Within SevenNet-0 (machine-learned potential), the (0 0 1) face of rocksalt CaSe (5.9 Å film) is found to have a surface formation energy of 0.32 J/m^2.
The (11$\bar{2}$0) face of rhombohedral LiMoC$_{2}$ in R$\bar{3}$m (4.6 Å film) was studied in PET-OMat-S (machine-learned potential), where its surface formation energy equals 1.46 J/m^2.
When bulk LiBr (Fm-3m) is measured, the optical gap is 7.2 eV (lowest absorption peak). The (001) surface of rock-salt LiBr in Fm-3m (16.5 Å film) was studied in PBE, where its calculated energy gap equals 4.86 eV.
Within PBEsol+D3(BJ), the (11$\bar{2}$0) face of rhombohedral In$_{2}$PAs in R3m (4.3 Å film) is found to have an ionization potential of 5.30 eV.
Within r2SCAN, the (0 0 1) face of orthorhombic Ta$_{2}$TiC$_{3}$ in Immm (14.1 Å film) is found to have a near-Fermi-level density of states (DOS, window half-width ≈ 0.2 eV) of 0.306 states/eV per atom.
The (10$\bar{1}$1) face of hexagonal NaIn$_{2}$ in P6/mmm (13.8 Å film) was studied in r2SCAN, where its calculated energy gap equals 0.00 eV.
Measurements on bulk TiO2 (rutile, P42/mnm) find a smallest direct gap of 3.2 eV. Within HSE06, the (100) surface of rutile TiO2 in P42/mnm (13.9 Å film) is found to have a calculated lowest direct bandgap of 3.670 eV.
Within r2SCAN, the P$_{\mathrm{S}}$ defect in β-Zr$_{2}$N$_{2}$S (1 in 8) is found to have an a-axis lattice constant of 3.615 Å, a lattice parameter c of 12.91 Å, an average bond length at the dopant site (12 nearest neighbors) of 2.991 Å and a ΔV/V (per-atom volumes) of 0.206 %.
The (1 1 0) face of sinoite (Si$_{2}$N$_{2}$O) (18.7 Å film) was studied in HSE06@PBE, where its electron affinity (EA) equals 2.37 eV.
The neutral V$_{\mathrm{In}}$ defect (site 1 of 2) in trigonal In$_{2}$GaSb$_{3}$ in P3m1 (24-atom cell, from the pure elements) was studied in r2SCAN, where its formation energy equals 2.65 eV.
a Pb3SSeTe(1 0 0) slab in I4mm, #107 (8.7 Å film) was studied in PBE, where its electron affinity (EA) equals 3.85 eV.
Within PBE0, the neutral N$_{\mathrm{i}}$ defect in spinel Co$_{3}$O$_{4}$ (28-atom cell) is found to have a calculated width of the largest electronic gap close to E$_{F}$ of 2.533 eV, a calculated occupied-unoccupied gap of 2.533 eV, a net spin magnetic moment per cell of 1 Bohr magnetons and a largest single-site spin moment (m$_{max}$) of 2.782 Bohr magnetons.
Within LDA (VWN), RbNa3H4 in Pm-3m (remark: doubtful: it includes the strain energy of another functional's geometry) is found to have a ΔE$_{mix}$ vs. Fm$\bar{3}$m NaH and Fm$\bar{3}$m RbH of 101.6 meV per atom.
Within PBE, the (11$\bar{2}$0) face of rhombohedral Mg$_{3}$ZnO$_{4}$ in R$\bar{3}$m (7.6 Å film) is found to have an electron affinity (EA) of 3.40 eV.
The (1 1 0) face of tetragonal CrTaO$_{4}$ in I4$_{1}$md (4.6 Å film) was studied in r²SCAN+rVV10 (remark: doubtful: it includes the strain energy of another functional's geometry), where its surface formation energy equals 1.60 J/m^2.
Within r2SCAN, a neutral Si vacancy (site 1 of 2) in TaSi2 in P3212 (27-atom cell) is found to have a near-Fermi-level density of states (DOS, window half-width ≈ 0.4 eV) of 0.280 states/eV per atom.
Within PET-OMat-S (machine-learned potential), orthorhombic Al$_{3}$AsSb$_{2}$ in Imm2 is found to have a V/N of 27.8 A^3/atom.
The (010) surface of cotunnite-type CaH2 in Pnma (7.1 Å film) was studied in PBE0@PBE (remark: doubtful: the step to a band edge, which was taken from another method's bands, may not hold here), where its calculated energy gap equals 4.65 eV.
Within r2SCAN, the (0 0 1) face of clinoenstatite-type MgGeO$_{3}$ (10.2 Å film) (remark: doubtful: it includes the strain energy of another functional's geometry) is found to have a surface formation energy of 1.28 J/m^2.
cubic MgCdIn$_{4}$O$_{8}$ in F$\bar{4}$3m was studied in PBEsol+D3(BJ), where its V/N equals 13.2 A^3/atom.
A sheet of CdCl2-type NiI2 in R-3m (2 layers) was studied in LDA (remark: not the ground state), where its electron affinity (EA) equals 5.21 eV.
In experiments on bulk SiC (cubic, F-43m), the smallest direct gap is 6.0 eV (300 K). Within PBE, the (1 1 0) face of 3C-SiC (20.0 Å film, hydrogen-capped) is found to have a calculated lowest direct bandgap of 1.586 eV.
The (1 0 0) face of costibite CoSbS in Pmn2$_{1}$ (3.6 Å film) was studied in r2SCAN, where its electron affinity (EA) equals 4.62 eV.
Within PBEsol, Sc2InN3 in C2/m is found to have a calculated energy gap of 0.77 eV.
The Ta$_{\mathrm{W}}$ defect in orthorhombic W$_{2}$MoSi$_{6}$ in C222 (1 in 8) was studied in LDA, where its calculated occupied-unoccupied gap equals 0.000 eV.
A sheet of GaAlTe2 in P3m1 (2 layers) was studied in MS2, where its calculated lowest direct bandgap equals 2.225 eV.
The (11-20) surface of HfZr2S6 in P-3m1 (7.0 Å film) was studied in LDA, where its electron affinity (EA) equals 5.00 eV.
Within PBEsol, the (11$\bar{2}$0) face of trigonal Ga$_{2}$NAs in P3m1 (3.6 Å film) is found to have a calculated energy gap of 2.03 eV.
The neutral V$_{\mathrm{C}}$ defect (next to 6 Hf) in rhombohedral Hf$_{2}$Zr$_{2}$C$_{3}$N in R3m (32-atom cell) was studied in LAK, where its near-Fermi-level density of states (DOS, window half-width ≈ 0.4 eV) equals 0.196 states/eV per atom.
Within LDA, the neutral Zr$_{\mathrm{Nb}}$ defect in rhombohedral ZrNbCN in R3m (28-atom cell, from the pure elements) is found to have a formation energy of -0.95 eV.
Within LDA, the (11$\bar{2}$0) face of trigonal InGaAlN$_{3}$ in P3m1 (8.2 Å film) is found to have an electron affinity (EA) of 4.75 eV.
The (0 0 1) face of Cu2Sb-type MnAlGe (17.5 Å film) was studied in PBEsol (remark: doubtful), where its spin polarization near the Fermi level equals -23.66 %.